crystal; symmetry; case; functional; remark; result; experimental value
CsIrSe2; R3m; -; DFT-HSE06; -; computed band gap 2.0 eV; -
LuRu2B2; I4/mmm; -; DFT-PBEsol; -; "elastic constant C33 166.3 GPa; elastic constant C44 36.25 GPa; Poisson's ratio (Hill average) 0.154; longitudinal speed of sound in a polycrystal 3.769 km/s; transverse speed of sound in a polycrystal 2.412 km/s; elastic Debye temperature 330.9 K"; -
MnNi7; Fm-3m; ε_biax = -1.5% in the (001) plane; DFT-PBEsol; without LO-TO splitting; highest zone-center phonon frequency 321 cm-1; -
Ta3Ti3N4; P4mm; with the lattice vectors of Ta3W3N4; DFT-PBEsol; -; computed band gap 0.0 eV; -
Au2Cu; Immm; on the lattice of Au2Ag; PET-OMAD-S (machine-learned potential); without LO-TO splitting; highest zone-center phonon frequency 115 cm-1; -
W3Se2Te4; P-6m2; -2.4% [0001] uniaxial strain, lateral dimensions fixed; DFT-HSE06; -; computed band gap 0.6 eV; -
ThTlInF6; P-6; biaxially strained by +3% in the (0001) plane, cell otherwise fixed; DFT-r2SCAN; -; "mean distance to the nearest neighbour 2.472 Å; shortest distance from In to its first shell of neighbours 2.818 Å; longest distance from In to its first shell of neighbours 3.101 Å"; -
TaNbMo8; P-1; -; DFT-r2SCAN; -; formation energy -0.1 eV/atom; -
WMoRu3Ir3; Amm2; -; HISS; -; volume 14 Å³/atom; -
CuGaSTe; P-3m1; -; r2SCAN+D3(BJ); -; volume 23 Å³/atom; -
pyrite-type zinc dioxide; -; biaxially strained by +1% in the (110) plane, cell otherwise fixed; DFT-HSE06; -; computed smallest direct gap 4.518 eV; -
ordered Y2Al0.5Ga0.5N3; C2/m; -; PET-OMat-S (machine-learned potential); -; elastic Debye temperature 449.2 K; -
KCdSbBr6; P312; -; DFT-PBEsol; -; "mean electronic relative permittivity 3.883; long-wavelength refractive index (mean over directions) 1.971; birefringence (extraordinary less ordinary index) -0.222"; -
Hf2TiZr6Ag3; Cmmm; +3% biaxial strain in the (001) plane, other dimensions held; AM05; -; computed band gap 0.0 eV; -
Ti5Mo4Al; P4/mmm; -; r2SCAN+SOC; -; formation energy -0.1 eV/atom; -
spinel copper(II) gallate; Fd-3m; -; PBEsol+SOC; -; "density of states within about 0.4 eV of the Fermi level 0.495 states/eV per atom; largest spin moment on one atom 0.611 μB; largest orbital moment on one atom, in size 0.136 μB"; -
ordered Ti3Ge0.5Si0.5; P-6m2; -; PET-OMat-S (machine-learned potential); without LO-TO splitting; highest zone-center phonon frequency 326 cm-1; -
Si5GeP8; R-3m; -; optB86b-vdW; doubtful: it includes the strain energy of another functional's geometry; formation energy 0.0 eV/atom; -
LaW2Si2C; P4/mmm; -; r2SCAN+SOC; -; volume 16 Å³/atom; -
HfScCu; P4/nmm; -; DFT-HSE06; -; density of states within about 0.2 eV of the Fermi level 0.738 states/eV per atom; -
Ta2V4AsP5; Cm; -; DFT-HSE06; doubtful: it includes the strain energy of another functional's geometry; formation energy -0.9 eV/atom; -
Ag2TeI4; I4/m; ε_biax = +1.6% in the (100) plane; DFT-PBEsol; -; volume 35 Å³/atom; -
BTe; R-3m; -; r2SCAN+D3(BJ); -; "lowest optical phonon at the zone centre (negative if imaginary) 96.23 cm⁻¹; mean lattice thermal conductivity at 300 K 49.42 W/(m K); lattice thermal conductivity across the c axis at 300 K 72.51 W/(m K); lattice thermal conductivity along the c axis at 300 K 3.239 W/(m K); mean lattice thermal conductivity at 300 K with a single isotope of each element 79.48 W/(m K)"; -
In2Ga2NSb3; P3m1; +3.6% shear strain between [11-20] and [0001]; r2SCAN+SOC; -; density of states within about 0.2 eV of the Fermi level 0.129 states/eV per atom; -
Bi2Sn3P6; R3m; -; SevenNet-l3i5 (machine-learned potential); -; formation energy 0.1 eV/atom; -
trinickel silicide (Ni3Si); Pm-3m; -; GFN1-xTB (tight binding); -; lowest optical phonon at the zone centre (negative if imaginary) -42.76 cm⁻¹; -
HfSSe; P3m1; biaxially strained by +2% in the (0001) plane, cell otherwise fixed; PET-OMAD-S+D3(BJ) (machine-learned potential); -; lowest optical phonon at the zone centre (negative if imaginary) 18.88 cm⁻¹; -
L10 titanium monoaluminide; -; -; optB88-vdW; -; volume 16 Å³/atom; -
LuTi2InC; P4/mmm; -; DFT-PBEsol; -; bulk modulus 131 GPa; -
A15 trichromium silicide; -; ε_biax = -1.2% in the (110) plane; PET-OMat-S (machine-learned potential); without LO-TO splitting; highest zone-center phonon frequency 444 cm-1; -
hcp metallic silver; P63/mmc; biaxially strained by +2% in the (11-20) plane, cell otherwise fixed; DFT-PBEsol; -; lowest optical phonon at the zone centre (negative if imaginary) 59.12 cm⁻¹; -
manganous oxide (MnO); Cmc21; ε_biax = -3% in the (001) plane; r2SCAN0; -; computed band gap 3.0 eV; unstrained MnO (Fm-3m): band gap = 3.6 eV